Simulation summary

crystal	space group	system	experiment	functional	remark	result
MgZnO₂	R3̄m, No. 166	+1.5% axial strain in the [112̄0] direction	-	PBEsol+D3	-	cell volume per atom 9.5 Å^3/atom
Ni₂Ge	P6₃/mmc, No. 194	ε_biax = +2% in the (0001) plane	-	BLYP	-	cell volume per atom 13.0 Å^3/atom
MnFe3	C2/m	+1.5% uniaxial strain along [001]	-	PET-OMat-S (machine-learned potential)	doubtful	energy relative to the unstrained structure 0.770 meV atom⁻¹; σ (uniaxial, tension positive) 1.432 GPa
InGaN₂	P3m1, No. 156	-	In0.5Ga0.5N (alloy, wurtzite, P63mc): band gap 1.75 eV (film, 295 K, optical absorption)	HSE06@PBE	-	calculated band gap 1.27 eV
TiWO₅	Amm2, No. 38	ε_biax = +0.75% in the (100) plane	-	DFT (LDA)	-	cell volume per atom 12.8 Å^3/atom
Al₂SeS	P6̄m2, No. 187	-	-	rev-vdW-DF2	-	electron effective mass m* 0.51 m_e
GaB₅N₃As₃	P6̄m2, No. 187	-	-	rev-vdW-DF2	-	ρ_calc 3.895 g/cc; mean nearest-neighbour distance 1.829 angstrom; cell length a 3.132 angstrom; length of lattice vector c 19.60 angstrom; mean bond length between the As site and its 3 nearest neighbours 1.849 angstrom
MoS₂	-	two-dimensional structure, biaxial in-plane strain ε = -2.4%	-	HSE06@PBE	-	EA 3.63 eV